Calculated properties

Crystal; Symmetry; Case; observed; Theory; Result
MnPd2Pb; Fm-3m, no. 225; -; -; AM05; lowest optical phonon at the zone centre (negative if imaginary) 96.32 cm⁻¹
Ga2Se2Te; I41md; +1% uniaxial strain along [001]; unstrained Ga2Se2Te (I41md): volume = 28.26 Å³/atom (diffraction); HSE06; volume 30 Å³ per atom
Li3NbO4; I4/mmm; +0.75% biaxial strain in the (110) plane; unstrained Li3NbO4 (C2/m): volume = 9.48 Å³/atom (300 K, diffraction); vdW-DF2; volume 10 Å³ per atom
Hg3S2Se; Imm2, no. 44; -; -; PET-MAD-S 1.6 (machine-learned potential); formation energy -0.2 eV per atom
AlSeI; C2/m, no. 12; -; -; HSE06+D3; lowest optical phonon at the zone centre (negative if imaginary) 26.93 cm⁻¹
BeZnI2Br2; C2, no. 5; -; -; rVV10; "shear modulus (Hill average) 5.78 GPa; Young's modulus (Hill average) 14.93 GPa; highest zone-centre vibration of the computed cell 451.1 cm⁻¹; energy of mixing from BeZnI4 and BeZnBr4 in the I222 structure 3.404 meV/atom; Poisson's ratio (Hill average) 0.292"
InGa3AlAs2Sb3; Cm, no. 8; pressure: 3 GPa; -; TASK; calculated band gap 1.2 eV
ordered Ti1.5Hf0.5Cu; P4/mmm, no. 123; -; -; optPBE-vdW; calculated band gap 0.0 eV
BeCu2GeTe2Se2; C2; -; -; r2SCAN+D3(BJ); volume 22 Å³ per atom
PdPt2Te6; R-3, no. 148; -; -; PBEsol; calculated band gap 0.0 eV
ordered Ba0.75Sr0.25O; Pm-3m, no. 221; +4.5% shear deformation between [110] and [001]; -; optB88-vdW; "energy relative to the unstrained cell 5.228 meV/atom; shear stress 1.806 GPa"
Ta2V2CN; P3m1, no. 156; -; -; r2SCAN; resistivity times mean free path, ρλ (along c) 12.10 10⁻¹⁶ Ω m²
In3GaAl2Sb6; Cm, no. 8; -; -; PBEsol; "shear modulus (Hill average) 24.48 GPa; Young's modulus (Hill average) 62.62 GPa; highest zone-centre vibration of the computed cell 304.9 cm⁻¹; energy of mixing from Ga2AlSb3 and In2AlSb3 in the Cm structure -0.474 meV/atom; Poisson's ratio (Hill average) 0.279; Vickers hardness (empirical estimate) 3.697 GPa"
Ta3Mn; Cmmm, no. 65; fixed W3Mn cell; -; AM05; "density of states within about 0.2 eV of the Fermi level 0.845 states/eV per atom; mean Fermi velocity 4.408 10⁵ m/s"
PdAlSb; F-43m, no. 216; -; -; HSE06; calculated band gap 0.0 eV
CsPbIrH6; P3m1, no. 156; fixed RbPbIrH6 cell; -; r2SCAN; "mean distance to the nearest neighbour 1.882 Å; mean distance from the Cs site to its 9 nearest neighbours 2.888 Å"
Na2Mg2PSb; P4mm; -; -; PET-OMat-S (machine-learned potential); volume 25 Å³ per atom
Ba3SrO8; Imm2; -; -; r2SCAN; formation energy -2.0 eV per atom
TiV3; P4/nmm; -; -; PBEsol; "lattice constant a 2.977 Å; lattice constant c 12.51 Å; density 6.011 g/cm³; mean distance to the nearest neighbour 2.578 Å"
WMo3C4; Pmm2; -; -; HISS; calculated band gap 0.0 eV
Ba2AgAs; R3m; -; -; PBEsol on HSE06 bands + SOC; "electron mobility at 300 K (mean over directions) 105.0 cm²/(V s); electron mobility at 300 K (in the basal plane) 112.2 cm²/(V s); electron mobility at 300 K (along c) 90.47 cm²/(V s)"
TiTaO4; I41md, no. 109; -; -; AM05; "density of states within about 0.4 eV of the Fermi level 0.497 states/eV per atom; spin polarisation near the Fermi level 53.62 %; largest spin moment on one atom 0.510 μB"
Ba3Sc3Ge2SbO14; P321, no. 150; -; -; r2SCAN-L; mean electron effective mass 0.69 electron masses
Zn6TiO8; Fm-3m, no. 225; -; -; PBEsol; "hole mass (harmonic mean over directions) 0.857 m_e; shear modulus (Hill average) 55.59 GPa; Young's modulus (Hill average) 149.4 GPa; elastic constant C11 215.5 GPa; elastic constant C12 132.1 GPa"